First-principles data

According to PBEsol, Cu4ClI3 (Cm) (at 2 GPa) has a mean atomic volume of 23.4 Å3/atom.

At the GFN1-xTB (tight binding) level, GaB7N8 (No. 44) shows a mean atomic volume of 10.5 Å3/atom.

According to PET-OMat-S (machine-learned potential), Ti3Zn (No. 25) (+0.75% isotropic strain within the (001) plane) has a mean atomic volume of 16.6 Å3/atom.

At the PBEsol level, HfZrO4 (HZO) (No. 166) shows a mean atomic volume of 10.7 Å3/atom.

At the PBE+U level, HfTiO4 (I-4m2) (+2% biaxial strain in the (001) plane) shows a mean atomic volume of 13.4 Å3/atom.

According to PBE+D3, rock-salt sodium chloride (No. 225) has a mean atomic volume of 22.9 Å3/atom. As measured, NaCl (Fm-3m) has a volume of 21.99 Å³/atom (293 K, diffraction).

At the PBE+D3(BJ) level, Sb4Se3Te3 (No. 2) (+2% isotropic strain within the (001) plane) (remark: doubtful: it relaxed to a cell whose proportions differ from the given one's by over 8%) shows a mean atomic volume of 29.5 Å3/atom.

At the rigid-ion Morse (force field) level, tetragonal rutile tin dioxide (+2.4% isotropic strain within the (110) plane) shows a mean atomic volume of 12.4 Å3/atom. In the lab, unstrained SnO2 (P42/mnm) shows a volume of 11.91 Å³/atom (diffraction).